Ta3Sb (Pm-3n) / LDA / heat of formation: -0.14 eV atom⁻¹
α2-Ti$_{3}$Al / PET-MAD-S 1.6 (machine-learned potential) / heat of formation: -0.32 eV atom⁻¹; vs expt.: formation enthalpy = -96 kJ/mol
cubic CsSnBr$_{3}$ / r²SCAN / heat of formation: -1.47 eV atom⁻¹
B2AsSb (R3m) / PET-OMAD-S (machine-learned potential) / heat of formation: 0.23 eV atom⁻¹
YCuZnP$_{2}$ (P3m1) / LDA (remark: doubtful: it includes the strain energy of another functional's geometry) / heat of formation: -0.81 eV atom⁻¹
HfVCN (P4/mmm) / GGA-PBEsol (remark: doubtful) / heat of formation: -1.01 eV atom⁻¹
Li$_{2}$InSb (P4/mmm) / GGA-PBEsol / heat of formation: -0.36 eV atom⁻¹
Ga3AsSb2 (P3m1) / PBE+D3 / heat of formation: -0.22 eV atom⁻¹
TlPbI$_{3}$ (Cmcm) / MS2 (remark: doubtful: it includes the strain energy of another functional's geometry) / heat of formation: -0.71 eV atom⁻¹
ZrSnSe$_{4}$ (P2/m) / r²SCAN+rVV10 (remark: doubtful: it includes the strain energy of another functional's geometry) / heat of formation: -0.95 eV atom⁻¹
Pb$_{3}$CdTe$_{4}$ (C2/m) / r²SCAN / heat of formation: -0.47 eV atom⁻¹
Pb2CSn (P3m1) / PET-OMAD-S (machine-learned potential) / heat of formation: 0.80 eV atom⁻¹
PdPtGeSi (Pm), superlattice period 1 + 1 / SCAN (remark: doubtful: it includes the strain energy of another functional's geometry) / heat of formation: -0.63 eV atom⁻¹
MnFe6Co (Amm2) / SevenNet-l3i5 (machine-learned potential) / heat of formation: -0.05 eV atom⁻¹
CsTaSe3 (P63mc) / GGA-PBEsol / heat of formation: -0.97 eV atom⁻¹
Al$_{2}$AsSb (R3m) / LDA / heat of formation: -0.26 eV atom⁻¹